Simulation summary

HSE06+D3 run on D03 Fe₃Al finished: Fe spin magnetic moment m_s = 3.07 Bohr magnetons; vs expt.: ordered moment = 2.18 μB (DO3, for Fe, 300 K, Fe_II site, spin moment, corrected to perfect atomic order)
r2SCAN0 run on calcite-type FeCO₃ finished: Fe spin magnetic moment m_s = 3.53 Bohr magnetons; vs expt.: ordered moment = 5 μB (calcite type, for Fe, neutron diffraction)
HSE06+D3 run on M-type hexaferrite PbFe₁₂O₁₉ (remark: D3 may have made this false) finished: Fe spin magnetic moment m_s = 3.99 Bohr magnetons, O spin magnetic moment m_s = 0.39 Bohr magnetons
r2SCAN+rVV10 run on Bi2Fe4O9 [Pbam] finished: Fe spin magnetic moment m_s = 3.81 Bohr magnetons, O spin magnetic moment m_s = 0.20 Bohr magnetons; vs expt.: ordered moment = 3.52 μB (single crystal, for Fe, 15 K, single-crystal neutron diffraction)
PBE0 run on chalcopyrite CuFeS₂ finished: Fe spin magnetic moment m_s = 3.70 Bohr magnetons; vs expt.: ordered moment = 3.85 μB (for Fe)
r²SCAN run on Fe₂CoGa [F-43m, #216] finished: Fe spin magnetic moment m_s = 2.79 Bohr magnetons, Co spin magnetic moment m_s = 1.54 Bohr magnetons
vdW-DF-cx run on FeO [Fm-3m, #225] finished: Fe spin magnetic moment m_s = 3.27 Bohr magnetons; vs expt.: ordered moment = 4.03 μB (for Fe, for the composition Fe₀.₉₉O, at 8 K, by neutron diffraction, on a powder)
rev-vdW-DF2 run on Fe₂BP₃O₁₂ [P6₃/m, #176] finished: Fe spin magnetic moment m_s = 3.75 Bohr magnetons
rVV10 run on theta-Fe4Al13 [C2/m] finished: Fe spin magnetic moment m_s = 0.00 Bohr magnetons
vdW-DF3-opt2 run on Fe2B2O5 [P-1] finished: Fe spin magnetic moment m_s = 3.35 Bohr magnetons
PBEsol run on Fe₃Al₂Si₄ [Cmcm, #63] finished: Fe spin magnetic moment m_s = 0.00 Bohr magnetons
vdW-DF3-opt2 run on cubanite (CuFe2S3) [Pnma] finished: Fe spin magnetic moment m_s = 2.55 Bohr magnetons; vs expt.: ordered moment = 3.2 μB (for Fe, roughly)